C4H7ONICl (P-1): calculated and measured properties

Volume: calculated: r2SCAN+rVV10 11.67 Å³/atom | expt.: 12.05 Å³/atom (110 K, diffraction)